Simulation summary

Calculations on a sheet of CdCl2 (+1% uniaxial strain in its plane, at right angles to a shortest lattice vector) with DFT-PBEsol (remark: without LO-TO splitting) yield an ω$_{max}$(Γ) of 232 cm⁻¹. With PET-OMat-S (machine-learned potential), we obtain for CuCoAl2 (P4/mmm) (remark: without LO-TO splitting) an ω$_{max}$(Γ) of 348 cm⁻¹. Calculations on Ba$_{2}$SrHf$_{3}$O$_{9}$ (P4/mmm, #123) with MACE-MPA-0 (machine-learned potential) (remark: without LO-TO splitting) yield an ω$_{max}$(Γ) of 785 cm⁻¹. With DFT (LDA), we obtain for Sc2InAlN4 (P2/m) (remark: without LO-TO splitting) an ω$_{max}$(Γ) of 694 cm⁻¹. With DFT-PBEsol, we obtain for Al$_{2}$PAs (P-4m2, #115) (remark: without LO-TO splitting) an ω$_{max}$(Γ) of 438 cm⁻¹. With SevenNet-0 (machine-learned potential), we obtain for LiBPbO$_{4}$ (I-4, #82) (remark: without LO-TO splitting) an ω$_{max}$(Γ) of 758 cm⁻¹. Calculations on InB$_{2}$P$_{3}$ (R3, #146) with PET-MAD-S 1.6 (machine-learned potential) (remark: without LO-TO splitting) yield an ω$_{max}$(Γ) of 753 cm⁻¹. With DFT (LDA), we obtain for 2H-WSe2 (P63/mmc) (+3.6% biaxial strain in the (0001) plane) (remark: without LO-TO splitting) an ω$_{max}$(Γ) of 299 cm⁻¹. Experiment gives unstrained WSe2 (P63/mmc) a highest zone-centre phonon of 310 cm⁻¹ (resonant Raman scattering).